DFT results

* Cu2CdSiS4 (Ama2): r2SCAN mean atomic volume 20 Å^3/atom [observed: Cu2CdSiS4 (Pmn21): volume 19.24 Å³/atom (diffraction)]
* ordered In0.5Ga0.5P0.5Sb0.5 (P222_1, orthorhombic), ε_biax = +1% in the (001) plane: PBEsol mean atomic volume 27 Å^3/atom
* Ag5ZrMg4 (P4/mmm, tetragonal): r2SCAN mean atomic volume 18 Å^3/atom
* LiAlSe2 (I-42d): PET-OMAD-S (machine-learned potential) mean atomic volume 23 Å^3/atom
* C7H8S (P2_1, monoclinic), ε_biax = +1.2% in the (010) plane: rVV10 mean atomic volume 10 Å^3/atom
* Al2CuAgIr2 (P4mm, tetragonal): r2SCAN mean atomic volume 14 Å^3/atom
* ordered Hf0.25Ti0.75O2 (Cm, monoclinic), ε_biax = -1% in the (100) plane: PET-OMat-S+D3(BJ) (machine-learned potential) mean atomic volume 12 Å^3/atom
* Ir6UGe6 (P6/mmm, hexagonal): rVV10 (remark: not the ground state) mean atomic volume 17 Å^3/atom